DFT results

DFT-r2SCAN gives Au2PdAl in Fmmm a real part of the relative permittivity at 633 nm of -9.3 and an ε2 at 633 nm of 16. r2SCAN shifted to the HSE06 gap predicts that PbFCl-type lanthanum oxide chloride has a static index of refraction (electronic only) of 1.96, an optical dielectric constant of 3.85, an optical constant n at 589 nm of 1.99, a Δn(λ → ∞) of 0.029, a birefringence at a wavelength of 589 nm of 0.030 and an Abbe number (νd) of 44. DFT-r2SCAN gives CaMgSn in P21/m a Pugh ratio (K/G) of 1.22, a compressional wave velocity of 4.95 km s⁻¹, a shear sound velocity of 3.10 km s⁻¹, a Debye velocity of 3.41 km s⁻¹, a Debye temp. of 339 K and an amorphous limit of the lattice thermal conductivity of 0.69 W/(m·K). DFT-r2SCAN gives Ti2CrCoRh2Al2 in P-4m2 a real part of the relative permittivity at 633 nm of 15 and an ε2 at 633 nm of 24. DFT-r2SCAN predicts that SmPd2Si in Pnma has a reflectance (λ = 450 nm) of 44 %, a reflectance (λ = 550 nm) of 54 %, a reflectance (λ = 633 nm) of 54 % and a reflectance (λ = 650 nm) of 55 %. DFT-r2SCAN gives SrHg2Sn2 in C2/m an unscreened free-carrier plasma energy ħω_p of 2.95 eV, a minimum unscreened ħω_p over polarizations of 2.55 eV, an energy of the lowest-lying plasmon of 10.83 eV, a −ε1/ε2 at 633 nm of 0.14, a solar energy absorption of an opaque layer of 40 % and a visible transmittance T_vis at a film thickness of 10 nm of 17 %. DFT-HSE06 gives NdSmBr5 in P21/m (remark: 4f moments left out) a largest unsigned sphere-projected magnetic moment among samarium sites of 0.17 μB and a largest unsigned sphere-projected magnetic moment among neodymium sites of 0.16 μB. DFT-r2SCAN gives SrSnSiS4 in P21/m a tin 5s occupation number per atom of 1.9, an occupied Sn 5s band center relative to the valence band maximum of -4.87 eV, a tin 5p occupation number per atom of 1.5, a silicon 3p occupation number per atom of 2.3, a sulfur 3p occupation number per atom of 4.8 and an occupied S 3p band center relative to the valence band maximum of -2.02 eV. r2SCAN+rVV10 shifted to the HSE06 gap gives C7H5ClN2O in P21/c a static index of refraction (electronic only) of 1.85, an optical dielectric constant of 3.42, an optical constant n at 589 nm of 1.91, a Δn(λ → ∞) of 0.495, a birefringence at a wavelength of 589 nm of 0.567 and an Abbe number (νd) of 20. DFT-r2SCAN gives ErB2C2 in P4/mbm a real part of the relative permittivity at 633 nm of 0.66 and an ε2 at 633 nm of 6.4. DFT-r2SCAN gives La4PdGa in C2/c an electric field gradient Vzz at Pd of 15.9 ×10²¹ V/m², an asymmetry parameter of the electric field gradient at Pd of 0.15, an absolute value of eQV_zz/h at the palladium nucleus of 253 MHz, a highest ν_NQR(Pd) of 75.6 MHz, an electric field gradient Vzz at Ga of 3.94 ×10²¹ V/m² and an asymmetry parameter of the electric field gradient at Ga of 0.66. DFT-r2SCAN gives MgZnGe in Pnma a ⟨q_Bader⟩(Mg) of 1.60 e, a ⟨q_Bader⟩(Zn) of 0.06 e and a ⟨q_Bader⟩(Ge) of -1.66 e. r2SCAN+rVV10 gives LiBaInSb2 in I-4m2 an absolute value of eQV_zz/h at the barium nucleus of 8.43 MHz, a highest ν_NQR(Ba) of 4.22 MHz, an electric field gradient Vzz at In of 1.67 ×10²¹ V/m², an asymmetry parameter of the electric field gradient at In of 0.00, an absolute value of eQV_zz/h at the indium nucleus of 31.3 MHz and a highest ν_NQR(In) of 5.21 MHz. DFT-r2SCAN gives LiRa2Fe2N3 in C2/c a largest on-site spin moment (sphere-integrated) of 2.54 μB and a min E(other magnetic orders) − min E(altermagnetic orders) of -358 meV per magnetic atom. DFT-r2SCAN gives HfFeRhSn in F-43m an abs. cross section per particle volume (small sphere in water, 400–700 nm) of 11 μm²/μm³ and an abs. cross section per particle volume (small sphere in water, 700–1350 nm) of 5.9 μm²/μm³. DFT-r2SCAN gives CaPd2As2 in I4/mmm a reflectance (λ = 450 nm) of 41 %, a reflectance (λ = 550 nm) of 48 %, a reflectance (λ = 633 nm) of 50 % and a reflectance (λ = 650 nm) of 48 %. DFT-r2SCAN predicts that GeV4Se8 in Imm2 has an E_form of -0.84 eV/atom. r2SCAN+rVV10 shifted to the HSE06 gap predicts that Rb2KBP2 in C2/c has a refractive index n for 589 nm light polarised at 51° to the c axis of 2.02, a refractive index for 589 nm light polarised parallel to the b-axis of 2.03 and a principal refractive index at 589 nm (30° from a) of 2.95. DFT-r2SCAN predicts that Ta2NbAl in P4/mmm has a ρλ figure of merit along the worst transport axis of 16.7 ×10⁻¹⁶ Ω m². DFT-HSE06 gives stannite Cu2MnGeSe4 a calculated min. direct gap of 1.16 eV. When Cu2MnGeSe4 (Pmn21) is measured, the band gap is 1.48 eV. r2SCAN+rVV10 predicts that Ba5OS4 in I4 has an E_hull of 62 meV per atom, a cohesive energy of 5.09 eV/atom and a crystal density of 4.53 g/cm^3. r2SCAN+rVV10 gives InIrSe3 in R-3 an average volume of indium atoms by Bader partitioning of 18.0 Å^3, an average volume of iridium atoms by Bader partitioning of 17.8 Å^3 and an average volume of selenium atoms by Bader partitioning of 28.4 Å^3. DFT-r2SCAN predicts that Ca3Au9Zn2 in Immm has an average imaginary part of the interband relative permittivity (800–2500 nm) of 36. DFT-r2SCAN predicts that La2Zn4InSi3 in P-4m2 has a N(EF) of 0.28 per eV per atom.